First-principles data

According to r²SCAN, Nb₂W [I4/mmm] (remark: without LO-TO splitting) has a top zone-centre optical mode of 233 1/cm. According to r²SCAN+D3(BJ), lutetium(III) sulfide [Pnma] (remark: without LO-TO splitting) has a top zone-centre optical mode of 360 1/cm. Experiment gives Lu2S3 (R-3c) a highest zone-centre phonon of 312 cm⁻¹ (doped, highest Raman peak). At the r²SCAN level, BAl₃PSb₃ [R3m] (remark: without LO-TO splitting) shows a top zone-centre optical mode of 591 1/cm. At the HSE06+D3(BJ) level, PdSnSe₄ [C2/m] (remark: without LO-TO splitting) shows a top zone-centre optical mode of 265 1/cm. According to GGA-PBEsol, CsRbH4N2 [Pm] (on the lattice of CsKH4N2) (remark: without LO-TO splitting) has a top zone-centre optical mode of 3358 1/cm. According to HSE, Nb₃Au₂ [I4/mmm] (+2.4% (001) biaxial strain) (remark: without LO-TO splitting) has a top zone-centre optical mode of 252 1/cm. At the r²SCAN level, Mg₃Zn₂Te₅ [I4̄m2] (+2.25% [001] uniaxial strain) (remark: without LO-TO splitting) shows a top zone-centre optical mode of 300 1/cm. At the PET-MAD-S 1.6 (machine-learned potential) level, In₄AlSb₅ [Imm2] (remark: without LO-TO splitting) shows a top zone-centre optical mode of 300 1/cm. According to GGA-PBEsol, Be₃ZnS₂Se₂ [R3m] (-3% (0001) biaxial strain) (remark: without LO-TO splitting) has a top zone-centre optical mode of 629 1/cm. At the GGA-PBEsol level, WRh₇ [Fm3̄m] (remark: without LO-TO splitting) shows a top zone-centre optical mode of 250 1/cm. At the HSE level, PdIn₂ [I4/mcm] (+1.6% (100) biaxial strain) (remark: without LO-TO splitting) shows a top zone-centre optical mode of 183 1/cm. According to HSE, Au₃SeF₂ [Immm] (remark: without LO-TO splitting) has a top zone-centre optical mode of 267 1/cm.